Q: What does PET-OMat-S (machine-learned potential) give for rhombohedral ordered Sr₀.₅Ca₀.₅Br (No. 166) (-1.5% uniaxial strain along [1-100])?
A: The volume is 42.4 Å3/atom.

Q: What does r2SCAN+D3(BJ)-ATM give for tetragonal ordered Sr₀.₅Ca₀.₅ZnCl₄ (No. 82)?
A: The volume is 24.0 Å3/atom.

Q: What does optB86b-vdW give for trigonal AsInSeSn (No. 156)?
A: The volume is 29.1 Å3/atom.

Q: What does HSE06 hybrid DFT give for spinel Ga₂MgO₄?
A: The volume is 10.3 Å3/atom.

Task: estimate the HSE06 hybrid DFT result for Hf3Sn (Pm-3m).
Answer: volume 21.8 Å3/atom

Q: What does WC give for chalcopyrite AgInSe₂?
A: The volume is 28.1 Å3/atom.
When AgInSe2 (I-42d) is measured, the volume is 27.00 Å³/atom (diffraction).

Task: estimate the DFT (PBEsol) result for trigonal Cs₂I₃Rb (No. 164).
Answer: volume 53.4 Å3/atom

Task: estimate the PET-OMat-S (machine-learned potential) result for beta-Sn (-1.2% uniaxial strain along [100]).
Answer: volume 28.4 Å3/atom
Experiment gives unstrained Sn (I41/amd) a volume of 27.06 Å³/atom (298 K, diffraction).

Q: What does MACE-MPA-0 (machine-learned potential) give for LaAuSi (P63mc) (remark: doubtful)?
A: The volume is 23.5 Å3/atom.

Task: estimate the PET-MAD-S 1.6 (machine-learned potential) result for tetragonal Ag₂Ca₂F₂SeTe (No. 99).
Answer: volume 19.7 Å3/atom

Q: What does MACE-MPA-0 (machine-learned potential) give for rhombohedral ordered Mg₀.₂₅Cd₀.₇₅S₀.₅Se₀.₅ (No. 160)?
A: The volume is 21.6 Å3/atom.

Q: What does TM give for cubic Cu₂LuMg (No. 225)?
A: The volume is 16.7 Å3/atom.

Q: What does DFT (PBEsol) give for monoclinic Cd₃LiO₄Rb (No. 8) (+1% uniaxial strain along [010])?
A: The volume is 15.3 Å3/atom.

Q: What does HISS give for La2Ni8PtSi (Immm)?
A: The volume is 14.4 Å3/atom.

Q: What does MACE-MPA-0 (machine-learned potential) give for Zr2CrZn3 (R-3m)?
A: The volume is 16.6 Å3/atom.

Task: estimate the r2SCAN meta-GGA result for orthorhombic B₂Co₃Fe (No. 42).
Answer: volume 8.7 Å3/atom

Q: What does BLYP give for Y3CuGa2Al3 (P-62m)?
A: The volume is 20.9 Å3/atom.

Q: What does HSE06 hybrid DFT give for cubic Ba₂CaO₆Se (No. 225)?
A: The volume is 13.7 Å3/atom.

Q: What does optB86b-vdW give for HBr phase III (Cmc21) (at 1.5 GPa)?
A: The volume is 18.8 Å3/atom.
Experiment gives HBr (Cmc21) at ambient pressure a volume of 23.36 Å³/atom (diffraction).

Q: What does r2SCAN meta-GGA give for Sr2Pt2Sn (Immm)?
A: The volume is 25.1 Å3/atom.

Q: What does DFT (PBEsol) give for trigonal AlGaNP (No. 156)?
A: The volume is 15.1 Å3/atom.

Q: What does rVV10 give for LaYO2BrI (Imm2)?
A: The volume is 23.6 Å3/atom.

Q: What does r2SCAN+rVV10 give for rhombohedral GeORu₂ (No. 160)?
A: The volume is 12.9 Å3/atom.

Q: What does PET-MAD-S 1.6 (machine-learned potential) give for orthorhombic AgCs₂F₄Rb (No. 71)?
A: The volume is 23.0 Å3/atom.

Q: What does DFT-LDA give for hexagonal CuSiSr (No. 194)?
A: The volume is 21.4 Å3/atom.

Q: What does PET-OMAD-S (machine-learned potential) give for antiperovskite NSbSr₃ (No. 221)?
A: The volume is 27.0 Å3/atom.

Q: What does rev-vdW-DF2 give for NiAs-type MgTe?
A: The volume is 26.6 Å3/atom.
In experiments on MgTe (P63mc), the volume is 32.42 Å³/atom (diffraction).

Q: What does optB88-vdW give for rhombohedral PtSe₂ (No. 166) (at 2 GPa)?
A: The volume is 22.3 Å3/atom.
Experimentally, PtSe2 (P-3m1) at ambient pressure has a volume of 20.18 Å³/atom (diffraction).

Q: What does HSE06+D3(BJ) give for BiSBr (P-1)?
A: The volume is 26.4 Å3/atom.
As measured, BiSBr (Pnma) has a volume of 26.00 Å³/atom (diffraction).

Task: estimate the PET-OMat-S (machine-learned potential) result for Al4PSb3 (P3m1).
Answer: volume 27.7 Å3/atom

Q: What does r2SCAN+SOC give for Pd4Zn2AgSn (P4/mmm)?
A: The volume is 15.5 Å3/atom.

Q: What does PET-OMat-S (machine-learned potential) give for tetragonal Co₂Ge₂Hf (No. 139)?
A: The volume is 14.5 Å3/atom.